Calculated properties

1. MgGe₀.₃₇₅Si₀.₆₂₅P₂ (space group #122), randomly mixed alloy: HSE06 hybrid DFT energy of the lowest conduction band near the k-point (0.1, 0, 1) above the valence-band top 2.33 eV
2. M-YNbO₄: r2SCAN meta-GGA volume per atom 12.3 Å^3/atom [measured: volume 12.22 Å³/atom (diffraction)]
3. CsTa₃O₆(SeO₃)₂ (space group #164), titanium-for-tantalum substitution (Ti_Ta), 2d site at (1/3, 2/3, 0.3), at the chemical potential limit minimizing the defect formation energy: r2SCAN with HSE06 band edges (remark: further charges may be stable) defect formation energy at the valence band maximum (q = +1) 0.37 eV, defect formation energy at the valence band maximum (q = -1) 2.33 eV
4. Sr4Ti3IrO12 (space group P4/m), (001) surface, ending in Sr2O2 over TiIrO4: r2SCAN meta-GGA workfunction 2.54 eV
5. HoHSe(0001) (space group #187), terminated by a half-occupied layer of Se, with HoH beneath: r2SCAN meta-GGA (remark: 4f levels left out) energy of the lowest unoccupied surface state below the CBM 0.16 eV, average surface stress (fxx + fyy)/2 (positive in tension) -0.4 N/m
6. anhydrite (CaSO₄) (space group #63), lithium interstitial defect (Liᵢ), under the most favorable growth conditions for the defect: r2SCAN with HSE06 band edges (remark: further charges may be stable) formation energy ΔEf with the Fermi level at the center of the bandgap 1.01 eV
7. AgCd₂InSe₄ (space group #121), hydrogen interstitial defect (Hᵢ): r2SCAN+rVV10 with HSE06 band edges (0/+1) charge transition level above the VBM 1.18 eV, (0/+1) charge transition level below the CBM 0.01 eV
8. Sn₃TeSe₈ (space group #166), tellurium vacancy defect (Vac_Te), under the most favorable growth conditions for the defect: r2SCAN+rVV10 with HSE06 band edges defect formation energy at the valence band maximum (q = +2) 1.25 eV, defect formation energy at the valence band maximum (q = +1) 1.35 eV, defect formation energy at the valence band maximum (q = 0) 1.55 eV
9. Mn₁₃Si₃(101) (space group #99), Mn₇Si-terminated, with Mn₆Si₂ beneath and, on the other side, Mn₆Si₂-terminated, with Mn₇Si beneath: r2SCAN meta-GGA avg. surface energy γs 1.64 J m⁻², average isotropic surface stress (positive = tensile) -0.6 N/m
10. C20H14N2O8 (space group P-1), S on O's site, site 2i at 0.01 0.84 0.11, in equilibrium with the phases into which the crystal would decompose: r2SCAN+rVV10 with HSE06 band edges formation energy ΔEf with the Fermi level at the center of the bandgap 0.39 eV
11. RhOF (space group #59): r2SCAN+rVV10 energy above the ground-state hull 65 meV/atom, cohesive energy of the solid 4.46 eV per atom, D_calc 6.71 g/cm³
12. Ag₂HgGeSeS₃(110) (space group #8), terminated by a half-occupied layer of Hg, with Se beneath, from the bulk band edges: HSE06 hybrid DFT E_vac − E_CBM 4.85 eV
13. Mg2TeSe (space group P3m1), F on Se's site: r2SCAN+rVV10 with HSE06 band edges (0/+1) charge transition level above the VBM 2.23 eV, (0/+1) charge transition level below the CBM 0.44 eV, (-1/0) charge transition level above the VBM 2.24 eV, (-1/0) charge transition level below the CBM 0.43 eV
14. α-CuAlCl₄, magnesium-for-aluminum substitution (Mg_Al): r2SCAN with HSE06 band edges (remark: further charges may be stable) zero-phonon line for electron capture in charge state 0 3.05 eV, relaxation energy for electron capture in charge state 0 0.37 eV, average vibrational quantum for electron capture by a centre of charge 0 43 meV, lower limit on the Huang–Rhys factor for electron capture by a center of charge 0 8.6, classical nonradiative multiphonon (NMP) barrier for electron capture in charge state 0 4.85 eV, emission maximum assuming radiative electron capture by a center of charge 0 2.68 eV
15. scheelite-type SrMoO₄(112) (space group #88), O-terminated, with O beneath: r2SCAN meta-GGA change in distance of the outermost O atoms from the slab midplane on relaxation -0.05 angstrom
16. half-Heusler YPdSb (space group F-43m), (100) surface, ending in Pd over YSb, from the bulk band edges: HSE06 hybrid DFT E_vac − E_CBM 3.32 eV
17. MnTiSb2O8 (space group Cmmm), (100) surface, ending in 2 O over MnTiSb2O4, from the bulk band edges: HSE06 hybrid DFT VBM depth below vacuum 6.96 eV
18. pre-perovskite PbTiO₃ (space group #87), chlorine-for-oxygen substitution (Cl_O), Wyck. 8h, x/a = 0.26, y/b = 0.55, z/c = 0: r2SCAN with HSE06 band edges photoluminescence linewidth at 300 K for recombination of a valence-band hole with the defect in charge state 0 0.59 eV
19. Sr₆PN (space group #12): r2SCAN+rVV10 area-normalized exfoliation energy 55.1 meV/Å², exfoliation energy per atom 330 meV/atom, N(EF) of the monolayer 1.07 per eV per atom, monolayer WF 2.84 eV, out-of-plane distance between a layer's outermost nuclei 3.70 angstrom
20. MgIn3 (space group Pm-3m), (110) surface, ending in half a plane of In over MgIn: r2SCAN meta-GGA workfunction 3.90 eV
21. GaNb₄S₈(100) (space group #216), terminated by 4 S, with 2 Nb beneath: r2SCAN meta-GGA surface energy γ 0.40 J m⁻²
22. SrTaF₇(101̄) (space group #11), F-terminated, with 2 F beneath: r2SCAN meta-GGA change in distance of the outermost F atoms from the slab midplane on relaxation -0.19 angstrom
23. CaMn₂O₄(100) (space group #57), Ca-terminated, with O and Mn₂O₃ beneath, from the bulk band edges: HSE06 hybrid DFT E_vac − E_CBM 0.48 eV
24. CaAgSbTe₃ (space group #11), dysprosium-for-calcium substitution (Dy_Ca), under the most favorable growth conditions for the defect: r2SCAN+rVV10 with HSE06 band edges formation energy ΔEf with the Fermi level at the center of the bandgap 0.36 eV
25. Mg₂ZnSeS₂ (space group #36), magnesium antisite on the zinc site (Mg_Zn), under the most favorable growth conditions for the defect: r2SCAN with HSE06 band edges defect formation energy at the valence band maximum (q = 0) -0.09 eV
26. ScOsGe (space group #189): r2SCAN meta-GGA Os–Ge nearest-neighbor distance 2.47 angstrom, Sc–Ge nearest-neighbor distance 2.73 angstrom
27. Cu2GaAlO4 (space group P-3m1), (10-11) surface, ending in half a plane of Ga over O, from the bulk band edges: r2SCAN meta-GGA E_vac − E_CBM 2.64 eV
28. gamma-TaON, tantalum vacancy defect (Vac_Ta), 4i position, fractional coordinates 0.19, 0, 0.8: r2SCAN with HSE06 band edges (-5/+1) charge transition level above the VBM 2.12 eV, (-5/+1) charge transition level below the CBM 1.26 eV
29. sillenite-type Bi₁₂GeO₂₀, neutral bismuth vacancy defect (Vac_Bi), in the bismuth-rich limit: r2SCAN meta-GGA formation energy without structural relaxation 8.37 eV, change in total magnetic moment 1 μB
30. ordered In₀.₂₅Al₀.₇₅P (space group #215), neutral phosphorus vacancy defect (Vac_P), in the phosphorus-rich limit: r2SCAN meta-GGA formation energy E_f 4.09 eV
31. Sr₁₁Mg₂Si₁₀(001) (space group #12), terminated by a half-occupied layer of Sr, with Sr and Si beneath: r2SCAN meta-GGA workfunction 2.16 eV
32. BaAl₄O₇ (space group #31), aluminum self-interstitial (Alᵢ): r2SCAN with HSE06 band edges (remark: further charges may be stable) (+2/+3) charge transition level above the VBM 2.77 eV, (+2/+3) charge transition level below the CBM 3.29 eV, (+1/+2) charge transition level above the VBM 4.33 eV, (+1/+2) charge transition level below the CBM 1.73 eV, (0/+1) charge transition level above the VBM 6.01 eV, (0/+1) charge transition level below the CBM 0.05 eV